Formula, Symmetry, Case, Theory, Remark, Result, experimental value
AlMoTi2, P4/mmm, -, DFT-HSE06, -, computed band gap 0.00 eV, -
Ga2Al4Au3La3, Cm, "+1.8% shear, axes [001] and [010]", DFT-r2SCAN, -, computed band gap 0.00 eV, -
MnSeO4, Cmcm, -2.25% biaxial strain parallel to (001), CHGNet 0.3.0 (machine-learned potential), -, average volume per atom 13.6 Å3/atom, unstrained MnSeO4 (Pnma): volume 13.39 Å³/atom (diffraction)
BiInNa2I6, R3, -, DFT-PBEsol, -, direction-averaged hole mass mh (harmonic mean) 0.361 m₀, -
AgCuIr8, P4/m, -, MACE-MPA-0 (machine-learned potential), -, lowest Γ-point phonon frequency excluding acoustic modes (imaginary reported as negative) 86.40 cm⁻¹, -
PtCo3Al4, P4/mmm, -, r2SCAN+rVV10, -, ΔEf -0.66 eV atom⁻¹, -
CrMnNb4B4, P4/m, -, DFT-r2SCAN, -, B0 274 GPa, -
double perovskite NbCoSr2O6, Fm-3m, -, DFT-r2SCAN, doubtful, average electron effective mass 0.50 m₀, -
TaCo2, Fd-3m, "+1.5% biaxial strain in the (001) plane, other dimensions held", HISS, -, magnetic moment 1.44 Bohr magnetons per atom, -
Y5Sc3As2P6, R-3m, -, DFT-r2SCAN, -, average volume per atom 21.9 Å3/atom, -
HfSSe, P63mc, -0.75% uniaxial strain along [1-100], QSGW, -, computed minimum direct energy gap 2.751 eV, -
MnLaSbO6, P312, +2% biaxial strain parallel to (0001), HISS, -, max. atomic spin moment ms 2.841 Bohr magnetons, -